Computed values

* CuScF4 (P-43m), at 4 GPa: MS2 computed band gap 1.15 eV
* U3O8 (P-31m): PBEsol (remark: doubtful) computed band gap 0.00 eV; vs lab value: U3O8 (Amm2): band gap = 1.89 eV (film, UV-vis spectroscopy)
* Ta3Pb (I-42m): HISS computed band gap 0.00 eV; vs lab value: Ta3Pb (Pm-3n): band gap = 0 eV (a metal, no gap)
* BaAl2SnO6 (P4/mmm): r2SCAN computed band gap 0.00 eV
* CeCo3B2 (P6/mmm), +3% biaxial strain in the (0001) plane, other dimensions held: PBEsol+SOC computed band gap 0.00 eV; vs lab value: unstrained CeCo3B2 (P6/mmm): band gap = 0 eV (a metal, no gap)
* ordered Ga0.25Al0.75P0.5As0.5 (Amm2): DD-RSH-CAM computed band gap 1.93 eV
* Ta3WAs4 (Cc): TPSS computed band gap 0.00 eV
* PuSe (Pm-3m): mBEEF computed band gap 0.00 eV